We ran BEEF-vdW on SnRh2RuSc4 (No. 166) and found that its DOS within ~0.4 eV of EF is 0.532 states/eV per atom. We ran DFT-PBEsol on NiK3O2(100) (No. 136) (9.0 Å thick film) and found that its DOS within ~0.2 eV of EF is 0.966 states/eV per atom, its degree of spin polarisation around EF is -91.99 % and its max. atomic spin moment ms is 0.830 μ_B. When ZrGe2O6 (P-31m) is calculated with DFT (LDA) (remark: doubtful: it includes the strain energy of another functional's geometry), the ΔHf is -2.63 eV/atom. When NiPdCo(100) (No. 12) (5.3 Å thick film) is calculated with r²SCAN+rVV10, the work function is 4.70 eV. When the (100) surface of Cs2SnCl3Br (I4mm) (5.5 Å film) is calculated with DFT-PBEsol, the surface energy per unit area is 0.09 J m⁻². We ran DFT-PBEsol on Ca(La) in Pd5LaP (No. 123) (sublattice concentration 1/4) and found that its DOS within ~0.4 eV of EF is 0.332 states/eV per atom. We ran DFT-PBEsol on Pd3NbMg2(101) (No. 123) (14.1 Å thick film) and found that its surface energy per unit area is 1.85 J m⁻². When MgCo2Sc (No. 63) is calculated with DFT-PBEsol, the B0 is 117 GPa. We ran MS0 on fct PtFe and found that its DOS within ~0.4 eV of EF is 0.628 states/eV per atom, its degree of spin polarisation around EF is -46.98 % and its max. atomic spin moment ms is 3.207 μ_B. Measurements on it find an ordered moment of 2.8 μB (for Fe, by neutron diffraction, on a bulk sample). We ran DFT-HSE06 on GaCdSbTe(11-20) (No. 160) (8.8 Å thick film) and found that its VBM depth below vacuum is 5.33 eV. When MoRh2O6(001) (No. 136) (13.5 Å thick film) is calculated with DFT-HSE06 (remark: doubtful), the calculated minimum direct energy gap is 0.693 eV. When a neutral H interstitial in FrLiPo (P4/nmm) (24-atom cell) is calculated with DFT-PBEsol (remark: doubtful: the moment doesn't fit the electron count, so bands are partly filled on this k-mesh), the cell spin magnetic moment is 0.811 μ_B and the max. atomic spin moment ms is 0.326 μ_B. When Pd12Mo(001) (No. 204) (3.7 Å thick film) is calculated with DFT-PBEsol, the work function is 4.92 eV. When baddeleyite-type TiO2 (No. 14) is calculated with r²SCANh, the calculated largest Eg near the Fermi energy is 3.571 eV and the calculated gap between the highest occupied and lowest unoccupied levels is 3.571 eV. Experiment gives TiO2 (I41/amd) a band gap of 3.4 eV. We ran DFT-HSE06 on a neutral Cu interstitial in MgNi2AsO6 (R3) (40-atom cell) (remark: doubtful) and found that its cell spin magnetic moment is 13 μ_B and its max. atomic spin moment ms is 1.669 μ_B. When NiBa2Ge (No. 160) is calculated with DFT-HSE06 (remark: doubtful: it includes the strain energy of another functional's geometry), the ΔHf is -0.39 eV/atom. When a neutral Ni-on-Co antisite (site 1 of 2) in Co3Ni4Cu (P2/m) (32-atom cell) is calculated with DFT-HSE06, the DOS within ~0.4 eV of EF is 0.259 states/eV per atom, the degree of spin polarisation around EF is -20.56 %, the cell spin magnetic moment is 34.7 μ_B and the max. atomic spin moment ms is 2.197 μ_B. When V(Ge) (q = 0) in IrGe2 (No. 225) (24-atom simulation cell, Ge-rich chemical potentials) is calculated with LAK (remark: doubtful: it includes the strain energy of another functional's geometry), the formation enthalpy is 0.81 eV. When a (110) film of ScCuSe2 (about 11 Å thick (on the ordered crystal's own axes), with S for the outermost Se) is calculated with DFT (LDA), the VBM depth below vacuum is 5.30 eV. We ran DFT-PBEsol on Ni2CoSr(11-20) (No. 166) (4.0 Å thick film) and found that its surface energy per unit area is 1.56 J m⁻². We ran DFT-HSE06 on the (001) surface of MgS2 (Pa-3) (12.1 Å film) and found that its mean nearest-neighbour (NN) spacing is 2.231 Å, its z_max − z_min of the slab's atomic positions is 10.49 Å and its min. internuclear distance is 2.069 Å. We ran DFT-PBEsol on the (001) surface of MgY4Te5 (I4/m) (9.1 Å film) and found that its surface energy per unit area is 0.47 J m⁻². We ran DFT-PBEsol on BaAlGaB2O7 (R3) and found that its effective mass of electrons is 0.56 m0. We ran WC on Ga(In) (q = 0) (site 1 of 2) in Ga4In2BP7 (No. 8) (pure-element reservoirs, 28-atom supercell) (remark: doubtful: it includes the strain energy of another functional's geometry) and found that its formation enthalpy is -0.43 eV. We ran DFT-PBEsol on Au substituting for Mo in D019 MoCo3 (P63/mmc) (1 in 6) and found that its DOS within ~0.4 eV of EF is 1.076 states/eV per atom, its degree of spin polarisation around EF is -15.20 %, its cell spin magnetic moment is 10.3 μ_B and its max. atomic spin moment ms is 0.866 μ_B. When Li4ZrTiO6 (C2) is calculated with SevenNet-l3i5 (machine-learned potential), the polycrystalline transverse sound velocity is 3.970 km s⁻¹ and the Debye temperature ΘD from the average sound velocity is 617.1 K. We ran GAM on BiSn2Ag(001) (No. 63) (12.8 Å thick film) and found that its work function is 3.96 eV. When Pd2P(010) (No. 36) (8.3 Å thick film) is calculated with DFT-HSE06 (remark: doubtful: it includes the strain energy of another functional's geometry), the surface energy per unit area is 0.99 J m⁻². We ran M06-SX on B substituting for Al (9-fold site) in RuAl3 (P42/mnm) (1 in 24) and found that its calculated largest Eg near the Fermi energy is 0.334 eV and its calculated gap between the highest occupied and lowest unoccupied levels is 0.334 eV. We ran DFT-HSE06 on Al3RhIr2Hf3(10-10) (No. 189) (12.4 Å thick film) and found that its DOS within ~0.2 eV of EF is 0.469 states/eV per atom. We ran DFT-PBEsol on PdPt2Fe8Mn (No. 6) (remark: not the ground state) and found that its DOS within ~0.4 eV of EF is 1.250 states/eV per atom, its degree of spin polarisation around EF is -24.21 % and its max. atomic spin moment ms is 3.091 μ_B. We ran DFT-HSE06 on a neutral Li interstitial in Ba2ZrTiO6 (Fm-3m) (40-atom cell) and found that its calculated gap between the highest occupied and lowest unoccupied levels is 0.000 eV.